Calculated properties

When vacancy-ordered double perovskite Cs2HfCl6 is calculated with DFT (r2SCAN) (remark: without LO-TO splitting), the highest phonon wavenumber at q = 0 (without LO–TO splitting) is 329 1/cm.
We ran DFT (r2SCAN) on monoclinic K2CaI3Br [No. 8] and found that its ρ is 3.496 g/cm3, its average distance from each atom to its closest neighbor is 3.176 Å, its lattice parameter along the a axis is 14.34 Å, its b is 4.516 Å, its cell length c is 9.693 Å and its lattice angle β of the conventional cell is 118.8 deg.
When trigonal NaSrInF6 [No. 149] (under 10 GPa pressure) is calculated with optB88-vdW, the V/N is 13.8 A^3/atom.
We ran DFT (r2SCAN) on trigonal GaGeP [No. 156] and found that its V/N is 21.1 A^3/atom.
We ran DFT (r2SCAN) on monoclinic Bi4SSe5 [No. 12] and found that its conduction-band effective mass is 0.19 m_0.
When rhombohedral LiSc2TaO6 [No. 146] is calculated with DFT (r2SCAN), the lowest optical-branch frequency at the BZ center (negative for an imaginary mode) is 161.9 1/cm.
We ran DFT-LDA on tetragonal NiPdZn2As2 [No. 115] and found that its density of states within about 0.2 eV of the Fermi energy is 0.350 states/eV per atom.
When rhombohedral MgZnSe2 [No. 166] is calculated with DFT (r2SCAN), the conduction-band effective mass is 0.24 m_0.
We ran hybrid DFT (HSE06) on tetragonal LaTi2InC [No. 123] (in the LaTi2AlC lattice) (remark: doubtful: the cells may be in different spin or electronic states, so their differences needn't come from the stated change; without LO-TO splitting) and found that its highest phonon wavenumber at q = 0 (without LO–TO splitting) is 508 1/cm.
When monoclinic Na2LaBiS4 [No. 10] is calculated with r2SCAN0, the calculated energy gap is 3.40 eV.
We ran DFT-LDA on 3R-MoS2 [No. 160] and found that its lowest optical-branch frequency at the BZ center (negative for an imaginary mode) is 294.7 1/cm.
When VMoNbS6 [Cm] (-1% biaxial strain in the (001) plane) is calculated with DFT-LDA, the density of states within about 0.2 eV of the Fermi energy is 0.372 states/eV per atom, the strain energy per atom is 2.637 meV/atom and the direction-averaged in-plane stress σip (positive for tension) is -2.804 GPa.
We ran DFT (PBEsol) on trigonal BAl3P3As [No. 156] and found that its transverse elastic wave velocity in the polycrystal is 4.019 km/s and its Debye temperature derived from elastic moduli is 501.6 K.
We ran DFT (r2SCAN) on monoclinic Pb2MgSnS4 [No. 10] (in the Pb2MgSnSe4 lattice) and found that its average distance from each atom to its closest neighbor is 2.915 Å and its average S-site bond length (6 nearest neighbors) is 2.995 Å.
When orthorhombic SrAgZn2Al [No. 44] is calculated with MACE-MPA-0 (machine-learned potential), the G_Hill is 20.29 GPa, the Young's modulus (Voigt–Reuss–Hill average) is 53.60 GPa, the Poisson's ratio (Voigt–Reuss–Hill average) is 0.321, the speed of sound (longitudinal, polycrystalline) is 3.780 km/s, the transverse elastic wave velocity in the polycrystal is 1.940 km/s and the Debye temperature derived from elastic moduli is 231.7 K.
When Li2TlAsBr6 [R-3] (on the lattice of Li2TlSbBr6) is calculated with hybrid DFT (HSE06), the calculated energy gap is 3.32 eV.
We ran PET-OMat-S (machine-learned potential) on HfZrMoCu [F-43m] (remark: without LO-TO splitting) and found that its highest phonon wavenumber at q = 0 (without LO–TO splitting) is 190 1/cm.
We ran hybrid DFT (HSE06) on tetragonal SrMgPtGe2 [No. 119] ((001) biaxial strain, ε = +0.75%) and found that its lowest optical-branch frequency at the BZ center (negative for an imaginary mode) is 71.14 1/cm.
When Fr2CuAgO4 [Amm2] is calculated with TM, the formation energy is -0.82 eV atom⁻¹.
We ran hybrid DFT (HSE06) on tetragonal Ca3SnTe4 [No. 121] and found that its V/N is 44.9 A^3/atom.
We ran PBE0 on tetragonal BeHg4Se5 [No. 82] and found that its calculated energy gap is 1.16 eV.
When hexagonal LaInO3 [No. 194] (uniaxial strain ε = -2% along [11-20]) is calculated with DFT (PBEsol), the static dielectric constant κ is 23.2. When unstrained LaInO3 (orthorhombic perovskite, Pnma) is measured, the static permittivity is 23.7 (single crystal).
We ran DFT (PBEsol) on cubic VTlF3 [No. 221] and found that its bulk modulus B0 is 83 GPa.
When orthorhombic Y2C [No. 63] is calculated with hybrid DFT (HSE06), the density of states within about 0.2 eV of the Fermi energy is 0.548 states/eV per atom.
When orthorhombic InGa3P4 [No. 38] is calculated with DFT (r2SCAN), the V/N is 21.6 A^3/atom.
We ran r2SCAN+SOC on tetragonal Fr2CdH4 [No. 139] (in the Fr2MgH4 lattice) and found that its calculated energy gap is 2.00 eV.
When AgGaCl3Br [P1] (+1% uniaxial strain along [100]) is calculated with hybrid DFT (HSE06) (remark: doubtful: two programs disagree under PBEsol), the b is 6.230 Å.
We ran rMS-RPBEl on monoclinic Rb2KInBr4 [No. 10] (remark: doubtful) and found that its conduction-band effective mass is 0.72 m_0.
When D022 TaAl3 [No. 139] ((001) plane strained biaxially by +2%, remaining dimensions unchanged) is calculated with MACE-MPA-0 (machine-learned potential), the strain energy per atom is 14.56 meV/atom and the direction-averaged in-plane stress σip (positive for tension) is 7.260 GPa.
We ran DFT (r2SCAN) on Mg3CdO4 [Pmmm] (+0.75% uniaxial strain along [100]) and found that its V/N is 10.4 A^3/atom.
We ran MACE-MPA-0 (machine-learned potential) on hexagonal Mg3CuGa3Ge2 [No. 189] and found that its lowest optical-branch frequency at the BZ center (negative for an imaginary mode) is 70.35 1/cm.
When trigonal La3YS6 [No. 156] ((11-20) biaxial strain, ε = -0.5%) is calculated with DFT (r2SCAN), the lowest optical-branch frequency at the BZ center (negative for an imaginary mode) is 54.00 1/cm, the mean electronic dielectric constant ε∞ is 6.280 and the n_avg (long-wavelength limit, mean over directions) is 2.506.